First-principles data

Crystal & Symmetry & System & Method & Remark & Result & observed \\
\hline
Bi2SbS2 & C2/m & under biaxial strain of +3% in the (001) plane & CHGNet 0.3.0 (machine-learned potential) & doubtful: it relaxed to a cell whose proportions differ from the given one's by over 8% & energy relative to the unstrained cell 0.869 meV/atom; mean in-plane stress, positive in tension 0.118 GPa & - \\
Cu2HgSiS4 & I-42m & at 2 gigapascals & DFT (PBEsol) & - & mean electron mass 0.14 electron masses & - \\
TiPdGe & Pnma & at 20 gigapascals & vdW-DF-C09 & - & density of states within about 0.4 eV of the Fermi level 0.394 states/eV per atom & - \\
TlRhSe2 & R-3m & same cell size and shape as KRhSe2 & DFT (PBEsol) & - & elastic Debye temperature 185.0 K & - \\
FeCo4Pd & P6/mmm & - & HISS & - & density of states within about 0.2 eV of the Fermi level 0.322 states/eV per atom; spin polarisation near the Fermi level -36.33 %; largest spin moment on one atom 3.336 μB & - \\
β-AgGaO2 & - & under biaxial strain of +1% in the (100) plane & r2SCAN meta-GGA & - & mean electron mass 0.22 electron masses & - \\
MoTiSnS6 & P3m1 & - & HSE06 hybrid DFT & - & computed band gap 0.00 eV & - \\
TiNbGe2Si2 & C2 & -2.4% uniaxial deformation along [010] & SCAN & - & density of states within about 0.2 eV of the Fermi level 0.266 states/eV per atom & - \\
Pt3TeSSe4 & P3m1 & - & rev-vdW-DF2 & - & density of states within about 0.2 eV of the Fermi level 0.332 states/eV per atom & - \\
MgNi2Ga & P4/mmm & - & RPA@r2SCAN & - & energy relative to the Fm-3m order 16.06 meV/atom & - \\
Ti4NiGaN2 & P-6m2 & -1% uniaxial deformation along [1-100] & r2SCAN meta-GGA & - & density of states within about 0.2 eV of the Fermi level 0.669 states/eV per atom; energy relative to the unstrained cell 0.872 meV/atom; uniaxial stress, positive in tension -2.404 GPa & - \\
CsTlIn2Cl4 & P2/m & - & r2SCAN meta-GGA & - & computed smallest direct gap 2.684 eV & - \\
cubic SrSnO3 & Pm-3m & +1.5% biaxial strain in the (111) plane & HSE03 & - & computed band gap 2.59 eV & unstrained SrSnO3 (Pnma): band gap = 4.0 eV (approximate value) \\
Ag5Pt2 & I4/mmm & - & r2SCAN+SOC & - & density of states within about 0.2 eV of the Fermi level 0.510 states/eV per atom & - \\
Nb3MoRu2 & P4/mmm & -0.75% uniaxial deformation along [001] & PET-OMAD-S (machine-learned potential) & - & volume 15.7 Å³ per atom & - \\
BaNiO3 & P63mc & - & DFT (PBEsol) & - & mean electron mass 1.32 electron masses & - \\
Ag2ReF6 & P-3m1 & - & DFT (PBEsol) & - & net moment 0.33 μB per atom & - \\
C18H16N2O4 & P-1 & at 1.5 GPa & HSE06+D3(BJ) & - & computed smallest direct gap 3.465 eV; hole mass (harmonic mean over directions) 3.060 m_e & - \\
RhCo6Pt & P-6m2 & - & DFT (PBEsol) & without LO-TO splitting & top optical phonon 276 cm⁻¹ & - \\
HfAg3 & P4/nmm & - & DFT (PBEsol) & - & volume 17.9 Å³ per atom & - \\
Hf3C2Sb & P63/mmc & - & DFT (PBEsol) & - & volume 15.3 Å³ per atom & - \\
Pb4Hg2Se5Te & P-3m1 & - & DFT-LDA & - & volume 26.1 Å³ per atom & - \\
MgLa2 & I4/mmm & at 6 gigapascals & HSE06 hybrid DFT & - & density of states within about 0.2 eV of the Fermi level 0.742 states/eV per atom; mean Fermi velocity 5.677 10⁵ m/s & - \\
K4CuAgSbBi & Cm & +1.5% uniaxial strain along [001] & GW (G₀W₀@r2SCAN) & - & computed band gap 1.73 eV & - \\
In2HfCl6 & P-3m1 & - & DFT-LDA & - & mean electron mass 0.73 electron masses & - \\
C16H20S2 & P-1 & at 4 gigapascals & r2SCAN+D3(BJ) & - & lowest optical phonon at the zone centre (negative if imaginary) 69.84 cm⁻¹ & - \\
V2FePt9 & P4/mmm & - & DFT (PBEsol) & - & net moment 0.53 μB per atom & - \\
CdZnSSe & P63mc & under biaxial strain of +1% in the (10-10) plane & HSE06 hybrid DFT & - & computed smallest direct gap 2.145 eV; energy relative to the unstrained cell 1.161 meV/atom; mean in-plane stress, positive in tension 0.954 GPa & Cd0.5Zn0.5S0.5Se0.5 (wurtzite, P63mc): band gap = 2.43 eV (film, 300 K, optical transmission) \\
Sn2GeSi5 & Cmm2 & - & DFT-LDA & - & volume 22.8 Å³ per atom & - \\
Ru5Pt2Ni & R-3m & - & PBEsol+DMFT & - & largest lasting moment of a d shell in the paramagnet 0.542 μB; largest instantaneous moment of a d shell 1.684 μB; mass enhancement of the quasiparticles 1.466 & - \\
ZnNbF6 & Fm-3m & -1.5% (001) biaxial strain, out-of-plane dimension fixed & vdW-DF-C09 & doubtful: the average over energy may be far from the value at the Fermi level itself, and can even change the other way & density of states within about 0.2 eV of the Fermi level 1.785 states/eV per atom & - \\
Pd2AuAgSn4 & P-3m1 & - & LAK & doubtful: it includes the strain energy of another functional's geometry & energy of formation -0.08 eV per atom & - \\